Calculated properties

With PET-OMAD-S+D3(BJ) (machine-learned potential), we obtain for Be3CdSSe3 (space group R3m) a formation energy of -0.70 eV per atom. Calculations on rock-salt HgTe (space group Fm-3m) with DFT-r2SCAN yield a bulk modulus of 54 GPa. When HgTe (zincblende, F-43m) is measured, the bulk modulus is 42.3 GPa. Calculations on titanium rhenium selenide (TiReSe4) (space group P-6m2) (under 2 GPa pressure) with DFT (LDA) yield a density of states within about 0.2 eV of the Fermi level of 0.785 states/eV per atom and a largest spin moment on one atom of 0.000 μB. With PET-OMAD-S (machine-learned potential), we obtain for Li2InSn intermetallic (space group Fm-3m) (under 2 GPa pressure) a volume of 18.1 Å³ per atom. With DFT-r2SCAN, we obtain for wurtzite InN a volume of 15.6 Å³ per atom. Measurements on it find a volume of 15.39 Å³/atom (diffraction). With r²SCAN+rVV10, we obtain for As2S3 (space group C2/m) a volume of 21.8 Å³ per atom. In the lab, As2S3 (P21/c) shows a volume of 23.38 Å³/atom (diffraction). Calculations on ordered Sn0.25Ge0.75S0.25Se0.75 (space group Pm) with rev-vdW-DF2 yield a volume of 23.8 Å³ per atom. Calculations on NiAs-type CrSb (under 5 GPa pressure) with DFT (LDA) yield a volume of 17.7 Å³ per atom. Experiment gives CrSb (P63/mmc) at ambient pressure a volume of 19.88 Å³/atom (diffraction). With AM05, we obtain for vanadium niobium silicide (VNbSi4) (space group C2/m) (remark: doubtful: the average over energy may be far from the value at the Fermi level itself, and can even change the other way) a density of states within about 0.2 eV of the Fermi level of 0.356 states/eV per atom. With DFT-PBEsol, we obtain for WMo (space group Cmme) (remark: without LO-TO splitting) a highest zone-center phonon frequency of 257 cm⁻¹. With r²SCAN+rVV10, we obtain for IrPt7Si8 (space group Pm) a density of states within about 0.4 eV of the Fermi level of 0.221 states/eV per atom. With GW (G0W0@PBE), we obtain for InPS2Te2 (space group C2) a calculated smallest direct gap of 0.937 eV. Calculations on KRbH2 (space group P4/mmm) with PET-OMat-S (machine-learned potential) yield a lowest optical phonon at the zone centre (negative if imaginary) of 31.41 cm⁻¹. Calculations on Hf2TiMoO8 (space group Cm) with CHGNet 0.3.0 (machine-learned potential) yield a volume of 14.0 Å³ per atom. Calculations on SnPtS4 (space group P-3m1) (-1% biaxial strain in the (0001) plane) with r²SCAN+rVV10 yield a volume of 20.8 Å³ per atom. With PET-MAD-S 1.6 (machine-learned potential), we obtain for titanium tantalum niobium carbide (TiTa2NbC4) (space group R3m) (biaxially strained by +2% in the (0001) plane) an energy relative to the unstrained cell of 11.29 meV/atom and a mean in-plane stress, positive in tension of 8.291 GPa. Calculations on InGa2PAs2 (space group Imm2) (-3% biaxial strain in the (001) plane) with DFT-PBEsol yield a mean electron effective mass of 0.04 electron masses. Calculations on hafnium tungsten oxide (HfWO4) (space group P4/mmm) with DFT-PBE yield a density of states within about 0.2 eV of the Fermi level of 0.694 states/eV per atom. With SevenNet-0 (machine-learned potential), we obtain for ordered HfGe0.5Si0.5O4 (space group I-4) a volume of 10.2 Å³ per atom. With DFT-r2SCAN, we obtain for Hf3SnO8 (space group I212121) a formation energy of -3.37 eV per atom. With optB88-vdW, we obtain for ordered PtSi0.25Ge0.75 (space group Pm) (biaxially strained by +1% in the (100) plane) a volume of 17.1 Å³ per atom. With GLLB-SC, we obtain for GeO6Si2 (space group C2) a calculated smallest direct gap of 8.207 eV. With WC, we obtain for titanium niobium carbide (TiNbC2) (space group R-3m) a density of states within about 0.2 eV of the Fermi level of 0.315 states/eV per atom and a mean Fermi velocity of 6.206 10⁵ m/s. With PET-OMat-S (machine-learned potential), we obtain for ordered Sb1.5P0.5As2Ga (space group R3m) (remark: doubtful: the cells may differ in a second way, such as a distortion that only some of them made, so their differences needn't come from the stated change) a bulk modulus of 44 GPa.